Simulation summary

| compound | symmetry | system | measured | functional | remark | result |
|---|---|---|---|---|---|---|
| GaAlN2 | R-3m | neutral Al vacancy, 32-atom cell, from the pure elements | - | DFT (PBEsol) | - | defect formation energy 7.4 eV |
| Ti | P6/mmm | - | Ti (P63/mmc): volume 17.66 Å³/atom (diffraction) | DFT (PBE) | - | volume 17 Å³/atom |
| Li2NbBiO6 | R-3 | - | - | HSE03 | - | theoretical band gap 2.6 eV |
| TiFeS2 | P-3m1 | - | - | vdW-DF2 | doubtful | net moment 0.5 μB/atom |
| Au3AsS3 | R3c | - | - | DFT (PBE) | - | theoretical widest gap near the Fermi level 1.222 eV; theoretical gap between filled and empty levels 1.222 eV |
| Ti2PtNiGe2(11-20) surface | R3m | 8.1 Å thick film | - | DFT-LDA | - | ionization energy 4.4 eV |
| GaAl2N3 | - | (010) film, approx. thickness: 14 Å, orientation: {110} (parent cubic basis), substitution: Sc for outermost Al | - | DFT (PBE) | - | ionization energy 3.4 eV |
| TiTaNbC3 | P3m1 | - | - | DFT (r2SCAN) | - | density of states within about 0.4 eV of the Fermi level 0.305 states/eV per atom |
| PbSnSe3 | R3m | sheet, layer number N = 1 | - | rev-vdW-DF2 | doubtful | work function 6.0 eV |
| TiMoN(100) surface | Imma | 4.1 Å thick film | - | DFT (r2SCAN) | - | work function 3.5 eV |
| Ta2NbIr | Fm-3m | neutral Ir-site vacancy, 32 atoms per supercell, pure elements as reference | - | DFT (r2SCAN) | - | defect formation energy 5.2 eV |
| Pt2GeSi | P21/m | Bi substituting for Si, 1 out of 8 | - | DFT (PBEsol) | - | density of states within about 0.4 eV of the Fermi level 0.284 states/eV per atom |